{"compound": "TaBSn2", "space_group": "P3m1", "method": "rSCAN", "N(E) within ~0.2 eV of EF [states/eV per atom]": 0.196, "average Fermi velocity [10⁵ m/s]": 3.111}
{"compound": "Ga8Se5S3", "space_group": "P3m1", "method": "MACE-MPA-0+D3(BJ) (machine-learned potential)", "lowest zone-center optical phonon frequency (negative if imaginary) [cm-1]": 14.75}
{"compound": "KMnMo2O8", "space_group": "C2/m", "method": "PBE+U", "largest atomic spin magnetic moment [Bohr magnetons]": 3.810}
{"compound": "MnFe2Ni3", "space_group": "P2/m", "system": "+1% (001) biaxial strain", "method": "MEAM (force field)", "energy difference ΔE with respect to the unstrained lattice [meV per atom]": 2.091, "average in-plane stress (σxx + σyy)/2 (tensile > 0) [GPa]": 2.848}
{"compound": "Mo3IrO8", "space_group": "R-3", "method": "r²SCAN", "N(E) within ~0.4 eV of EF [states/eV per atom]": 0.218, "spin polarization around the Fermi energy [%]": 85.22, "largest atomic spin magnetic moment [Bohr magnetons]": 1.081}
{"compound": "cadmium(II) fluoride", "system": "free-standing 2D crystal, in-plane εxx = εyy = +3%", "method": "HSE06", "computed VBM–CBM gap [eV]": 5.74}
{"compound": "InTe", "space_group": "P63/mmc", "system": "on the lattice of InSe", "method": "rev-vdW-DF2", "lowest zone-center optical phonon frequency (negative if imaginary) [cm-1]": 17.77}
{"compound": "spinel ZnGa2O4", "space_group": "Fd-3m", "method": "PBEsol+D3", "Voigt–Reuss–Hill shear modulus [GPa]": 81.06, "Young's modulus E in the Hill approximation [GPa]": 213.6, "c11 [GPa]": 265.0, "c12 [GPa]": 159.7, "c44 [GPa]": 108.2, "observed": "Young's modulus 227 GPa (polycrystal)"}
{"compound": "cobalt monoaluminide", "space_group": "P213", "system": "under uniaxial strain of -0.5% in the [001] direction", "method": "PBE", "N(E) within ~0.2 eV of EF [states/eV per atom]": 0.786, "energy difference ΔE with respect to the unstrained lattice [meV per atom]": 0.200, "stress along the uniaxial loading direction (positive for tension) [GPa]": -1.254}
{"compound": "Ga2AlAs2Sb", "space_group": "Imm2", "system": "+0.75% uniaxial strain along [100]", "method": "PBE0@PBE", "computed minimum direct band gap [eV]": 1.690}
{"compound": "LiAgS2", "space_group": "Pnnm", "system": "under uniaxial strain of +1.5% in the [001] direction", "method": "PET-OMAD-S (machine-learned potential)", "volume [Å3/atom]": 17.6}
{"compound": "B2 CuPd", "system": "+1% (001) biaxial strain", "method": "revPBE", "remark": "doubtful", "N(E) within ~0.2 eV of EF [states/eV per atom]": 0.686, "average in-plane stress (σxx + σyy)/2 (tensile > 0) [GPa]": 0.844}
{"compound": "HfZr2TaN4", "space_group": "P4mm", "method": "MACE-MPA-0 (machine-learned potential)", "K0 [GPa]": 280}
{"compound": "Ba3NiRhO6", "space_group": "R-3c", "method": "PBE+U", "volume [Å3/atom]": 15.4}
{"compound": "HfNi2Si2", "space_group": "I4/mmm", "system": "+2% (001) biaxial strain", "method": "PBE", "N(E) within ~0.2 eV of EF [states/eV per atom]": 0.484}
{"compound": "24R-SiC", "space_group": "R3m", "system": "+3.6% shear strain between [0001] and [1-100]", "method": "PBE+D3(BJ)", "effective mass of electrons [m0]": 0.46, "observed": "unstrained SiC (alpha, wurtzite, P63mc): electron mass 0.6 m_e (300 K)"}
{"compound": "TaWSe4", "space_group": "P-3m1", "method": "PBE+D3(BJ)", "volume [Å3/atom]": 20.6}
{"compound": "A15 V3Al", "method": "SevenNet-l3i5 (machine-learned potential)", "volume [Å3/atom]": 13.9}
{"compound": "cubic perovskite lead hafnium oxide", "method": "r²SCAN", "computed minimum direct band gap [eV]": 2.902, "observed": "PbHfO3 (perovskite, Pbam): band gap 3.4 eV (optical measurement)"}
{"compound": "ordered MgS0.25Se0.25Te0.5", "space_group": "Imm2", "method": "PBEsol", "remark": "doubtful: it includes the strain energy of another functional's geometry", "energy relative to the P4/mmm ordering [meV per atom]": -21.33}
{"compound": "GeSiO4", "space_group": "C2", "method": "r²SCAN", "remark": "doubtful", "mh* (harmonic average over directions) [m0]": 3.211}
{"compound": "Sc4CN3", "space_group": "Pm-3m", "method": "PET-MAD-S 1.6 (machine-learned potential)", "remark": "without LO-TO splitting", "top zone-centre optical mode [cm-1]": 529}
{"compound": "ordered Sn0.25Ge0.75", "space_group": "P-3m1", "system": "+4.5% (0001) biaxial strain", "method": "GFN1-xTB (tight binding)", "volume [Å3/atom]": 28.0}
{"compound": "Heusler TiCo2Mn", "space_group": "Fm-3m", "method": "PBE", "c44 [GPa]": 105.9, "largest atomic spin magnetic moment [Bohr magnetons]": 3.121, "ν_VRH": 0.297, "polycrystalline P-wave velocity [km s⁻¹]": 6.139, "polycrystalline transverse sound velocity [km s⁻¹]": 3.297, "Debye characteristic temperature from elastic data [K]": 473.0}
{"compound": "Y2NiO4", "space_group": "I4/mmm", "method": "MACE-MPA-0 (machine-learned potential)", "Voigt–Reuss–Hill shear modulus [GPa]": 54.45, "Young's modulus E in the Hill approximation [GPa]": 144.2, "c11 [GPa]": 242.7, "c12 [GPa]": 144.4, "c13 [GPa]": 57.42, "c33 [GPa]": 241.1}
{"compound": "CrTiCN", "space_group": "R3m", "system": "-3% (0001) biaxial strain", "method": "LDA", "N(E) within ~0.2 eV of EF [states/eV per atom]": 0.656, "average Fermi velocity [10⁵ m/s]": 2.399}
{"compound": "CoNi3Si8", "space_group": "P4/mmm", "system": "shear strain of +1.12% between the [110] and [001] directions", "method": "GFN1-xTB (tight binding)", "remark": "doubtful: it relaxed to a cell whose proportions differ from the given one's by over 8%", "energy difference ΔE with respect to the unstrained lattice [meV per atom]": 0.106, "stress in shear [GPa]": 0.213}
{"compound": "ordered PbS0.5Se0.5", "space_group": "C2/m", "method": "PBEsol", "Voigt–Reuss–Hill shear modulus [GPa]": 31.23, "Young's modulus E in the Hill approximation [GPa]": 79.16, "ν_VRH": 0.267, "polycrystalline P-wave velocity [km s⁻¹]": 3.491, "polycrystalline transverse sound velocity [km s⁻¹]": 1.967}
{"compound": "IrCo5", "space_group": "Amm2", "method": "SevenNet-l3i5 (machine-learned potential)", "remark": "without LO-TO splitting", "top zone-centre optical mode [cm-1]": 299}
{"compound": "SrLaFeTiO6", "space_group": "F-43m", "method": "r²SCAN", "density [g cm⁻³]": 5.882, "mean nearest-neighbour (NN) spacing [Å]": 2.109, "a-axis length [Å]": 7.837, "avg. NN distance at the Sr site (12 neighbors) [Å]": 2.771}
{"compound": "tungsten diphosphide", "space_group": "C2/m", "system": "under uniaxial strain of +0.8% in the [010] direction", "method": "PBEsol", "N(E) within ~0.2 eV of EF [states/eV per atom]": 0.278, "energy difference ΔE with respect to the unstrained lattice [meV per atom]": 0.823, "stress along the uniaxial loading direction (positive for tension) [GPa]": 2.330}
{"compound": "V2RuFe", "space_group": "P4/mmm", "method": "RPBE", "total magnetic moment per atom [μB per atom]": 0.31}